Calculated properties

Q: What does rigid-ion Morse (force field) give for Zr2SrBaO6 (Amm2) (+3% biaxial strain parallel to (100)) (remark: doubtful)?
A: The average volume per atom is 15.3 Å³ per atom.

Task: estimate the vdW-DF-cx result for Zr2Mo3C3Sn2 (P3m1).
Answer: average volume per atom 18.0 Å³ per atom

Q: What does DFT (PBEsol) give for AlCu2Ag2 (R3m) (uniaxial strain ∥ [0001]: +2.4%)?
A: The average volume per atom is 14.5 Å³ per atom.

Q: What does DFT-LDA give for SnGeO4 (Cmmm) (uniaxial strain ∥ [100]: +1.5%)?
A: The average volume per atom is 10.5 Å³ per atom.

Q: What does DFT (PBEsol) give for AlMn3 (I4/mmm) (-2% biaxial strain parallel to (001))?
A: The average volume per atom is 11.8 Å³ per atom.

Q: What does PET-OMat-S (machine-learned potential) give for Li2HfF6 (P-31m)?
A: The average volume per atom is 11.4 Å³ per atom.
Experiment gives it a volume of 11.06 Å³/atom (293 K, diffraction).

Task: estimate the LAK result for Ni2PtRuGe4 (Pm) (+1.5% biaxial strain parallel to (010)).
Answer: average volume per atom 15.1 Å³ per atom

Q: What does DFT (PBE) give for TiHfO4 (P21) (uniaxial strain ∥ [100]: +0.5%)?
A: The average volume per atom is 10.8 Å³ per atom.

Task: estimate the DFT (PBE) result for GeSi2 (P3m1).
Answer: average volume per atom 21.5 Å³ per atom

Q: What does optB88-vdW give for InSb?
A: The average volume per atom is 36.2 Å³ per atom.
Experimentally, it has a volume of 33.98 Å³/atom (diffraction).

Task: estimate the PBE+U result for Zn3IrEu2 (P63/mmc).
Answer: average volume per atom 20.8 Å³ per atom

Task: estimate the MACE-MPA-0 (machine-learned potential) result for TiLa2CaO6 (P21/c) (uniaxial strain ∥ [010]: -0.75%).
Answer: average volume per atom 13.8 Å³ per atom